Calculated properties

crystal, symmetry, system, method, remark, result, observed
AlCuAgIr, F-43m, -, SOGGA11, -, bulk modulus 166 GPa, -
ZrNi2P2, I4/mmm, +0.5% biaxial strain in the (100) plane, CHGNet 0.3.0 (machine-learned potential), -, "energy relative to the unstrained cell 0.331 meV/atom; mean in-plane stress, positive in tension 0.773 GPa", -
IrTi3Hf2, R-3m, -, HISS, -, density of states within about 0.4 eV of the Fermi level 0.974 states/eV per atom, -
Ba2GeTe4, P21/m, -, PBEsol+D3(BJ), doubtful: it includes the strain energy of another functional's geometry, energy of formation -0.97 eV per atom, -
alpha′-InAg3, -, -, SG4, -, volume 17.7 Å³ per atom, volume = 17.79 Å³/atom (diffraction)
MoWTaAg, Pmmm, -, PET-MAD-S 1.6 (machine-learned potential), -, volume 16.4 Å³ per atom, -
Au2RbSbSe4, I222, at 1.5 GPa, DFT (LDA), -, calculated band gap 0.00 eV, -
CdRa2SeO6, Fm-3m, -, MGGAC, doubtful, hole mass (harmonic mean over directions) 1.980 m_e, -
PdNi3Fe2, P4/mmm, -, DFT (LDA), -, net moment 1.20 μB per atom, -
Sc3Ba3Ge2SbO14, P321, -, DD-r²SCANH+SOC, -, calculated band gap 6.72 eV, -
ZnAgSbO4, I-4, -, MACE-MPA-0 (machine-learned potential), -, volume 17.6 Å³ per atom, -
TiSnO3, P21/m, -, optB88-vdW, doubtful: it includes the strain energy of another functional's geometry, energy of formation -2.59 eV per atom, -
TaCa4SbN6, C2, -, HSEsol+SOC, doubtful, mean electron mass 0.51 electron masses, -
GaInCu2S4, I-4, +1.8% shear strain between [001] and [110], PET-OMat-S (machine-learned potential), -, energy relative to the unstrained cell 0.788 meV/atom; shear stress 0.718 GPa, -
α-B, R-3m, +0.75% uniaxial strain along [11-20], r²SCAN0, -, calculated band gap 2.84 eV, unstrained B (phase not stated): band gap = 1.55 eV (298 K)
TiIrAgGa, F-43m, -, WC, -, density of states within about 0.2 eV of the Fermi level 0.838 states/eV per atom; mean Fermi velocity 2.870 10⁵ m/s, -
WTi4, I4/m, -, EAM (force field), -, volume 17.3 Å³ per atom, -
argentous fluoride (AgF), P63/mmc, +2.4% biaxial strain in the (0001) plane, DFT-r2SCAN, without LO-TO splitting, top optical phonon 332 cm⁻¹, -
SnPbSeTe, P21/m, -, PET-MAD-S 1.6 (machine-learned potential), -, energy of formation -0.47 eV per atom, -
TiZrTe4, C2/m, at 1 GPa, r²SCAN+D3(BJ), -, volume 28.0 Å³ per atom, -
TaSi5C6, P3m1, -, PET-OMAD-S (machine-learned potential), without LO-TO splitting, top optical phonon 861 cm⁻¹, -
Hf2Ta3VC6, P-3m1, -, DFT-r2SCAN, -, energy of formation -0.85 eV per atom, -
MgCdSSe, P3m1, +3% biaxial strain in the (0001) plane, evGW0@r²SCAN, -, calculated band gap 2.66 eV, -
Ti2PtPdGa2, P-6m2, -, DFT-PBEsol, -, density of states within about 0.2 eV of the Fermi level 0.619 states/eV per atom, -